DFT results

At the rev-vdW-DF2 level, monoclinic W2SeTe3 (Pm) (+3% [010] uniaxial strain) shows a volume of 25.1 Å³ per atom.

At the DFT-PBE level, rhombohedral Hf2Ti3N5 (R-3m) (ε_biax = -1% in the (0001) plane) shows a volume of 10.3 Å³ per atom.

At the SevenNet-0 (machine-learned potential) level, face-centered cubic Ru shows a volume of 13.9 Å³ per atom. As measured, Ru (P63/mmc) has a volume of 13.57 Å³/atom (diffraction).

At the GFN1-xTB (tight binding) level, hexagonal Ru9Rh (P-6m2) (ε_biax = -3% in the (0001) plane) shows a volume of 13.5 Å³ per atom.

At the DFT (r2SCAN) level, tetragonal BaCaMn2O6 (P4/mmm) (remark: not the ground state) shows a volume of 11.2 Å³ per atom.

At the DFT-PBEsol level, hexagonal MgPb (P63/mmc) shows a volume of 27.5 Å³ per atom.

At the PET-MAD-S 1.6 (machine-learned potential) level, Hf3ZrO8 (Pmm2) (+1% uniaxial strain along [001]) shows a volume of 11.2 Å³ per atom.

According to DFT-PBE, hexagonal VB2 (P63/mmc) has a volume of 8.4 Å³ per atom. Experiment gives VB2 (P6/mmm) a volume of 7.82 Å³/atom (diffraction).